Q: What does DFT (PBEsol) give for 4H-silicon carbide (initialized in the P63mc phase)?
A: The ΔE$_{f}$ is -0.28 eV/atom.
When it is measured, the formation enthalpy is -66.6 kJ/mol (4H).

Task: estimate the DFT (r2SCAN) result for orthorhombic Zr$_{3}$Ti$_{4}$N$_{7}$ in Immm, no. 71.
Answer: theoretical VBM–CBM gap 0.00 eV

Q: What does DFT (PBEsol) give for orthorhombic Cd$_{3}$MnTe$_{4}$ in Pmm2, no. 25 (biaxially strained by +3% in the (001) plane)?
A: The magnetic moment is 0.00 μB/atom.

Task: estimate the MS2 result for c-boron arsenide.
Answer: atomic volume 13.6 Å³/atom
Experimentally, it has a volume of 13.63 Å³/atom (diffraction).

Q: What does PBE+rVV10L give for monoclinic NbSnTe$_{4}$ in P2/m, no. 10?
A: The density of states within about 0.2 eV of the Fermi energy is 0.466 states/eV per atom.

Q: What does DFT (PBEsol) give for orthorhombic ordered Hf$_{0.5}$Zr$_{0.5}$MoN$_{2}$ in Pmm2, no. 25 (biaxially strained by -2% in the (001) plane)?
A: The density of states within about 0.2 eV of the Fermi energy is 0.304 states/eV per atom, the energy difference ΔE with respect to the unstrained lattice is 17.79 meV per atom and the mean biaxial stress (tension positive) is -13.61 GPa.

Q: What does HSE06@PBE give for SnCdTe2 in R3m (+1.5% shear strain between [1-100] and [11-20]) (remark: doubtful: the step to a band edge, which was taken from another method's bands, may not hold here)?
A: The theoretical minimum direct band gap is 0.231 eV.

Q: What does DFT (PBE) give for tetragonal ordered AlAs$_{0.2}$Sb$_{0.8}$ in P4/mmm, no. 123?
A: The theoretical VBM–CBM gap is 0.00 eV.

Task: estimate the DFT (PBE) result for trigonal PtNiAl$_{3}$ in P3m1, no. 156.
Answer: density of states within about 0.2 eV of the Fermi energy 0.217 states/eV per atom, Hill-averaged shear modulus G$_{H}$ 78.05 GPa, Hill-averaged Young's modulus 197.6 GPa, elastic constant C$_{11}$ 229.4 GPa, elastic constant C$_{12}$ 90.60 GPa and elastic constant C$_{13}$ 85.82 GPa

Task: estimate the DFT (PBEsol) result for trigonal MnVAs$_{2}$ in P$\bar{3}$m1, no. 164.
Answer: magnetic moment 0.84 μB/atom

Task: estimate the DFT (PBEsol) result for tetragonal dimanganese antimonide in P4/nmm, no. 129 (non-spin-polarized).
Answer: density of states within about 0.2 eV of the Fermi energy 1.342 states/eV per atom and total energy relative to the ferromagnetically initialized calculation -17.05 meV per Mn atom

Task: estimate the DFT (LDA) result for W3Mo5N8 in Pmm2 (Pmm2 order with 44% unlike pairs).
Answer: density of states within about 0.4 eV of the Fermi energy 0.367 states/eV per atom and energy relative to the Pm ordering 0.134 meV per atom

Task: estimate the DFT (LDA) result for Sn in Pm-3m.
Answer: Hill-averaged shear modulus G$_{H}$ 15.92 GPa, Hill-averaged Young's modulus 43.66 GPa, elastic constant C$_{11}$ 130.1 GPa, elastic constant C$_{12}$ 19.75 GPa and elastic constant C$_{44}$ 4.48 GPa
In experiments on Sn (I41/amd), the shear modulus is 17.2 GPa. In experiments on Sn (β (tetragonal), I41/amd), the Young's modulus is 44 GPa.

Q: What does PET-MAD-S 1.6 (machine-learned potential) give for sederholmite (nickel selenide) (biaxially strained by +1% in the (11$\bar{2}$0) plane)?
A: The atomic volume is 15.2 Å³/atom.
When unstrained NiSe (P63/mmc) is measured, the volume is 15.55 Å³/atom (diffraction).

Task: estimate the vdW-DF-cx result for orthorhombic HfTaTi$_{2}$Si$_{4}$ in Pmm2, no. 25 (at a pressure of 3 GPa).
Answer: density of states within about 0.2 eV of the Fermi energy 0.561 states/eV per atom

Q: What does PW91 give for a sheet of Mo2SeS3 (+0.8% biaxial strain in its plane)?
A: The theoretical VBM–CBM gap is 1.38 eV.

Q: What does DFT (PBEsol) give for ScGaO3 in R3c (on the lattice of ScAlO3) (remark: doubtful)?
A: The m$_{e}$* is 0.61 mₑ.

Task: estimate the revPBE result for orthorhombic WTaSiN in Pmm2, no. 25.
Answer: theoretical VBM–CBM gap 0.00 eV

Q: What does DFT (LDA) give for orthorhombic CSi$_{2}$O$_{6}$ in C222, no. 21?
A: The m$_{e}$* is 0.55 mₑ.

Q: What does DFT (PBE) give for cubic perovskite sodium niobate?
A: The atomic volume is 12.6 Å³/atom.
When it is measured, the volume is 12.24 Å³/atom (diffraction).

Task: estimate the GW (G₀W₀@PBEsol) result for half-Heusler LiMgP.
Answer: theoretical minimum direct band gap 3.451 eV

Task: estimate the PBEsol+D3(BJ) result for hexagonal ordered W$_{0.5}$Mo$_{0.5}$SeTe in P$\bar{6}$m2, no. 187 (biaxially strained by -1.5% in the (0001) plane) (remark: doubtful).
Answer: average electronic part of the relative permittivity 17.13

Q: What does DFT (PBE) give for monoclinic CuF2 in P21/c (-1.5% uniaxial strain along [001]) (remark: not the ground state)?
A: The theoretical VBM–CBM gap is 0.00 eV.

Task: estimate the PET-OMat-S (machine-learned potential) result for sulvanite copper tantalum sulfide.
Answer: ΔE$_{f}$ -0.63 eV/atom